Computed values

compound; space group; case; measured; functional; remark; result
hcp Rh; P63/mmc; under 1.5 GPa; -; MEAM (force field); -; lowest q = 0 optical phonon frequency ν_opt (minus sign if imaginary) 172.4 cm^-1
manganese nickel titanium oxide MnNiTi2O6; R3; -; -; PBEsol; not the ground state; E_f -2.32 eV atom⁻¹
SnSe; -; sheet, +1.2% biaxial strain in its plane; -; LDA; without LO-TO splitting; highest phonon wavenumber at q = 0 (without LO–TO splitting) 203 cm^-1
In6AlP3Sb4; R3m; -; -; PBEsol; -; "a-axis lattice constant 4.378 Å; length of lattice vector c 75.25 Å; crystallographic density D_x 5.169 g/cm³; average nearest-neighbor distance ⟨d_NN⟩ 2.627 Å; min. P–1NN distance 2.538 Å; maximum distance from P to its first-shell neighbors 2.632 Å"
rock-salt GaN; -; -; "GaN (P63mc): electronic permittivity 5.47; GaN (wurtzite, P63mc): refractive index 2.35 (at 1000 nm)"; LDA; -; "mean electronic dielectric constant ε_∞ 7.909; static refractive index n(0) averaged over directions 2.812; extraordinary minus ordinary refractive index 0.000"
BaAlGaO3H2; P-62c; -; -; SevenNet-0 (machine-learned potential); without LO-TO splitting; highest phonon wavenumber at q = 0 (without LO–TO splitting) 1144 cm^-1
Ni-Pt compound NiPt; R-3m; (0001) plane strained biaxially by +2%, remaining dimensions unchanged; unstrained NiPt (disordered, Fm-3m): saturation moment per atom 0.25 μB (disordered, vibrating sample magnetometer); LDA; -; magnetic moment per atom 0.50 μB per atom
indium carbide InC; P63mc; -; -; LDA; -; theoretical energy band gap 0.00 eV
scandium indium zirconium nitride ScInZr2N4; Cmmm; -; -; PBEsol; -; "a-axis lattice constant 6.413 Å; unit cell dimension b 9.187 Å; length of lattice vector c 3.222 Å; crystallographic density D_x 6.967 g/cm³; average nearest-neighbor distance ⟨d_NN⟩ 2.263 Å"
barium tantalum titanium oxide Ba3TaTi2O9; P4/mmm; -4.5% [100] uniaxial strain; -; PBEsol; -; magnetic moment per atom 0.00 μB per atom
MgZnO2; P3m1; +0.8% uniaxial strain along [0001]; -; rigid-ion Morse (force field); -; volume per atom 11.9 Å^3/atom
Ag-Cu-Sn compound Ag3Cu3Sn2; Amm2; -0.8% (001) biaxial strain; -; PBEsol; -; "maximum distance from Ag to its first-shell neighbors 3.101 Å; strain along the (001) plane normal 0.974 %"
Cu-Al compound CuAl3; C2/m; -; -; r²SCAN+D4; -; "D(E) averaged from about 0.2 eV below to about 0.2 eV above E_F 0.322 states/eV per atom; mean magnitude of the group velocity on the Fermi surface 11.42 10⁵ m/s"
ordered Ta0.4Nb0.6N; Amm2; -; -; PBE; -; "a-axis lattice constant 2.888 Å; unit cell dimension b 14.78 Å; length of lattice vector c 5.120 Å; crystallographic density D_x 10.80 g/cm³; average nearest-neighbor distance ⟨d_NN⟩ 2.226 Å"
silver titanium manganese fluoride Ag6Ti2MnF18; P-3m1; -; -; r2SCAN; -; magnetic moment per atom 0.11 μB per atom
scandium gallium aluminum oxide ScGaAl2O6; R3; -; -; PBE; -; "a-axis lattice constant 5.001 Å; length of lattice vector c 13.67 Å; crystallographic density D_x 4.451 g/cm³; average nearest-neighbor distance ⟨d_NN⟩ 1.917 Å"
LiNiP2O7; C2; +1.6% biaxial strain in the (100) plane; -; r2SCAN; -; "maximum distance from Ni to its first-shell neighbors 2.129 Å; strain along the (100) plane normal -1.008 %"
In4N3As; P3m1; -; -; r²SCAN+rVV10; -; theoretical energy band gap 0.00 eV
NbSiC2; P63mc; -; -; PET-OMat-S (machine-learned potential); without LO-TO splitting; highest phonon wavenumber at q = 0 (without LO–TO splitting) 708 cm^-1
SnSi3CGe3; Cm; +2.4% uniaxial deformation along [001], cell otherwise fixed; -; PBE; -; "energy relative to the unstrained structure 5.848 meV/atom; uniaxial stress (tension positive) 3.770 GPa"
Ca-Zr-Pd-Pb compound CaZrPd2Pb; Cmmm; under 1 GPa; -; PBEsol; -; "maximum distance from Pb to its first-shell neighbors 3.511 Å; ΔV/V_0 -1.098 %"
VCoB2; I-4m2; at 7.5 GPa; -; PBEsol; -; volume per atom 8.0 Å^3/atom
tetrataenite (NiFe); -; -; "a = 2.533, c = 3.582 Å (diffraction); NiFe (tetrataenite, P4/mmm): density 8.28 g/cm³"; PBEsol; -; "a-axis lattice constant 2.467 Å; length of lattice vector c 3.534 Å; crystallographic density D_x 8.842 g/cm³; average nearest-neighbor distance ⟨d_NN⟩ 2.467 Å; min. Ni–1NN distance 2.467 Å; maximum distance from Ni to its first-shell neighbors 2.483 Å"
copper tantalum niobium sulfide Cu2TaNbS6; Pmc21; +0.8% [010] uniaxial strain; -; PET-OMAD-S (machine-learned potential); -; volume per atom 19.0 Å^3/atom